According to LDA, TlF (P4/nmm) (at 1 GPa) (remark: without LO-TO splitting) has an ω_max(Γ) of 242 cm^-1. At the r2SCAN level, MgZnO2 (I41/amd) (remark: without LO-TO splitting) shows an ω_max(Γ) of 511 cm^-1. According to PET-MAD-S 1.6 (machine-learned potential), tetragonal IrAgCu6 (P4/mmm, No. 123) (remark: without LO-TO splitting) has an ω_max(Γ) of 229 cm^-1. According to PBEsol, monoclinic hafnium oxide (P21/c, No. 14) (at 6 GPa) (remark: without LO-TO splitting) has an ω_max(Γ) of 779 cm^-1. Measurements on HfO2 (P21/c) at ambient pressure find a highest zone-centre phonon of 773 cm⁻¹ (Raman scattering). According to r2SCAN, orthorhombic Al4PAsSb2 (Amm2, No. 38) (remark: without LO-TO splitting) has an ω_max(Γ) of 374 cm^-1. At the PBEsol level, Cd2Sn2P3Sb (C2) (remark: without LO-TO splitting) shows an ω_max(Γ) of 323 cm^-1. At the PBEsol level, cubic BaAg5 (F-43m, No. 216) (remark: without LO-TO splitting) shows an ω_max(Γ) of 208 cm^-1. According to vdW-DF-C09, monoclinic Ba2CN2I2 (C2/m, No. 12) (remark: without LO-TO splitting) has an ω_max(Γ) of 1959 cm^-1. At the HSE06 level, CsCl-type cobalt monosilicide (Pm-3m, No. 221) (-0.75% biaxial strain parallel to (001)) (remark: without LO-TO splitting) shows an ω_max(Γ) of 284 cm^-1. Experiment gives unstrained CoSi (P213) a highest zone-centre phonon of 420 cm⁻¹ (single crystal, infrared reflectivity). According to PET-OMAD-S (machine-learned potential), NbIr (P4/mmm) (remark: without LO-TO splitting) has an ω_max(Γ) of 206 cm^-1. At the HSE06 level, orthorhombic Co6Zn3Si2Ge (Cmmm, No. 65) (remark: without LO-TO splitting) shows an ω_max(Γ) of 381 cm^-1. According to SevenNet-0 (machine-learned potential), tetragonal BaMgSiSn2 (I-4m2, No. 119) (cell parameters taken from BaMgGaSn2) (remark: without LO-TO splitting) has an ω_max(Γ) of 206 cm^-1. According to r2SCAN, monoclinic Hg3TeS2 (C2, No. 5) (remark: without LO-TO splitting) has an ω_max(Γ) of 338 cm^-1. According to PBEsol, cubic TiCrNiAl (F-43m, No. 216) (+2.4% strain applied along the [001] axis) (remark: without LO-TO splitting) has an ω_max(Γ) of 334 cm^-1. According to r2SCAN, delafossite YCuO2 (R-3m) (+3% shear strain between [11-20] and [1-100]) (remark: without LO-TO splitting) has an ω_max(Γ) of 678 cm^-1. At the PBEsol level, orthorhombic MgCuO2 (Cmme, No. 67) (remark: without LO-TO splitting) shows an ω_max(Γ) of 532 cm^-1. According to MACE-MPA-0 (machine-learned potential), Ca2Sn3Al (Cm) (on the lattice of Ca2Ga3Al) (remark: without LO-TO splitting) has an ω_max(Γ) of 336 cm^-1. At the r2SCAN level, La2Pt4ZnAg3 (C222) (-1% biaxial strain in the (100) plane) (remark: without LO-TO splitting) shows an ω_max(Γ) of 190 cm^-1. At the r2SCAN level, CrB-type YGe (-2.4% strain applied along the [100] axis) (remark: without LO-TO splitting) shows an ω_max(Γ) of 212 cm^-1. At the HSE06 level, tetragonal BaSrAu2 (P4/mmm, No. 123) (remark: without LO-TO splitting) shows an ω_max(Γ) of 118 cm^-1. According to PBEsol, corundum-type indium sulfide (-0.5% biaxial strain parallel to (10-10)) (remark: without LO-TO splitting) has an ω_max(Γ) of 337 cm^-1. As measured, unstrained In2S3 (tetragonal defect spinel, I41/amd) has a highest zone-centre phonon of 367 cm⁻¹ (Raman scattering). At the SevenNet-l3i5 (machine-learned potential) level, PtAg3Zn4 (P4/mmm) (remark: without LO-TO splitting) shows an ω_max(Γ) of 189 cm^-1. At the PBEsol level, orthorhombic Y4P3Sb (Cmmm, No. 65) (remark: without LO-TO splitting) shows an ω_max(Γ) of 297 cm^-1. At the PET-OMat-S (machine-learned potential) level, tetragonal La6InAgZn4 (I4/mmm, No. 139) (-1.2% strain applied along the [001] axis) (remark: without LO-TO splitting) shows an ω_max(Γ) of 129 cm^-1. At the PBEsol level, ZrPtPd2 (P4/mmm) (remark: without LO-TO splitting) shows an ω_max(Γ) of 198 cm^-1. At the r2SCAN level, hexagonal BaAu (P63/mmc, No. 194) (remark: without LO-TO splitting) shows an ω_max(Γ) of 134 cm^-1. At the PET-OMat-S (machine-learned potential) level, monoclinic Sn7Ge (Cm, No. 8) (remark: without LO-TO splitting) shows an ω_max(Γ) of 197 cm^-1. According to PBEsol, monoclinic AgZnBi (C2/m, No. 12) (remark: without LO-TO splitting) has an ω_max(Γ) of 164 cm^-1. According to PBEsol, orthorhombic Mg3S2Se (Immm, No. 71) (remark: without LO-TO splitting) has an ω_max(Γ) of 282 cm^-1. According to SevenNet-l3i5 (machine-learned potential), AlVGe (P4/nmm) (remark: without LO-TO splitting) has an ω_max(Γ) of 364 cm^-1. According to PBEsol, rhombohedral Ge5SSe2Te2 (R3m, No. 160) (remark: without LO-TO splitting) has an ω_max(Γ) of 228 cm^-1. At the HSE06 level, cubic CuAgZnIn (F-43m, No. 216) (remark: without LO-TO splitting) shows an ω_max(Γ) of 148 cm^-1.